Yb5(PO4)3(OH) (space group P63, #173) by HSE06 => calculated Eg (direct) 2.12 eV
MgAl2Sb2Te (space group Imm2) by r2SCAN+rVV10 => volume 30.6 Å^3/atom
HfPt2CdAs2 (space group I-42d, #122) by r²SCAN => shear modulus G 29 GPa, tensile modulus 81 GPa
(001)-oriented InTe3 surface (space group P4/nmm, #129) by r2SCAN+rVV10 => surface energy per unit area 0.19 J m⁻²
defect stannite HgGa2S4 by r²SCAN => shear modulus G 22 GPa, tensile modulus 56 GPa
RbZr4Cl5 (space group P2/c) by r2SCAN+rVV10 => particle elongation (Gibbs–Wulff construction) 1.01, ECS flatness 7.79, percentage of total facet area from the dominant form in the equilibrium morphology 80 %, weighted surface energy of the Wulff shape 0.27 J m⁻², formation energy of a 5-nanometer particle -1.605 eV per atom, Wulff shape sphericity Ψ 0.50
Hg3Nb13N12 (space group P-6m2, #187) by r²SCAN => crystallographic density Dx 9.58 g/cm3, energy relative to competing phases 71 meV/atom, cohesive energy 6.17 eV per atom, DOS(EF) 0.16 per eV per atom
Fe4Si (space group R-3m, #166) by r²SCAN => largest site-resolved magnetic moment 2.60 Bohr magnetons, magnetic polarization J 1.99 T, absolute spin polarisation at the Fermi level 22 %, energy gain of the FM state over the most stable alternative spin configuration 111 meV per magnetic atom
K2CaSnCl6 (space group P21/c, #14) by r2SCAN+rVV10 => volume 28.8 Å^3/atom
Mn5Ru6Sb5 (space group I-4, #82) by r²SCAN => calculated energy gap 0.00 eV
Ni5SiO7 (space group C2/m, #12) by r2SCAN+U => shear modulus G 98 GPa, tensile modulus 252 GPa
ErGaO3 (space group P63cm, #185) by HSE06 (remark: 4f levels left out) => calculated energy gap 4.70 eV
(110)-oriented Ag2HgSnSe3S surface (space group Cm, #8) by r2SCAN+rVV10 => surface energy per unit area 0.39 J m⁻²
BeSiAsP (space group Cc, #9) by r²SCAN => volume 17.8 Å^3/atom
Pb2Sc7N6 (space group P63/mmc) by r2SCAN+rVV10 => formation enthalpy -1.83 eV per atom
Na4Ag2MnCl8 (space group Pmmm, #47) by r2SCAN+rVV10 => crystallographic density Dx 3.20 g/cm3, energy relative to competing phases 12 meV/atom, cohesive energy 3.30 eV per atom
GaCl3 (space group Cmce) by r²SCAN => electron density-of-states effective mass 0.66 m₀, hole density-of-states effective mass 7.47 m₀, closest approach in energy of the next band to the lowest conduction band in the vicinity of the CBM 0.46 eV, lightest principal electron mass 0.63 m₀, maximum directional electron effective mass 0.73 m₀, energy of the lowest opposite-spin conduction state above the conduction band minimum 0.00 eV
CuS (space group R-3m, #166) by r²SCAN => shear modulus G 16 GPa, tensile modulus 42 GPa
Ti9Si5Te2 (space group P21/c, #14) by r²SCAN => DOS(EF) 0.57 per eV per atom
Rb2PdTeO5 (space group Cmcm, #63) by r²SCAN => crystallographic density Dx 5.73 g/cm3, energy relative to competing phases 1 meV/atom, cohesive energy 3.76 eV per atom
TcB3O8 (space group P212121, #19) by r2SCAN+rVV10 => crystallographic density Dx 2.51 g/cm3, energy relative to competing phases 70 meV/atom, cohesive energy 6.09 eV per atom
Tl2WO6 (space group P212121, #19) by HSE06 => formation enthalpy -1.24 eV per atom
Th3Ni4Sb4 (space group I-42m, #121) by r²SCAN => crystallographic density Dx 8.75 g/cm3, cohesive energy 4.89 eV per atom
L21 Co2MnSn by r²SCAN => volume 13.2 Å^3/atom [experiment: volume = 13.57 Å³/atom (diffraction)]